zinc-blende GaP (F$\bar{4}$3m)
functional: HSE06@PBE
computed bandgap: 2.3 eV
experiment: band gap = 2.3 eV (p-type)

cubic BAs (F-43m), -3% biaxial strain in the (001) plane
functional: PBEsol
computed bandgap: 0.7 eV
experiment: unstrained BAs (cubic (zinc blende), F-43m): band gap = 1.82 eV (single crystal, 300 K, UV-visible absorption)

alpha-quartz SiO2 (P3121), +1.5% biaxial strain in the (0001) plane
functional: PBEsol
computed bandgap: 5.6 eV
experiment: unstrained SiO2 (quartz, P3121): band gap = 9.0 eV (approximate)

zinc-blende BN, -1.5% uniaxial strain along [110]
functional: GFN1-xTB (tight binding)
computed bandgap: 9.7 eV
experiment: unstrained BN (cubic, F-43m): band gap = 6.36 eV (indirect)

GaAlAs2 (P3m1), at 4 GPa
functional: HSE06
computed bandgap: 1.8 eV

cristobalite-type BAsO$_4$
functional: PBE0@PBE
computed bandgap: 7.6 eV

Ba$_2$CuO$_2$Cl (R$\bar{3}$m), +1% uniaxial strain along [0001]
functional: HSE06
computed bandgap: 4.0 eV

diamond (C), at 3 GPa
functional: GW (G₀W₀@PBE)
computed bandgap: 5.6 eV
experiment: C (diamond, Fd-3m) at ambient pressure: band gap = 5.45 eV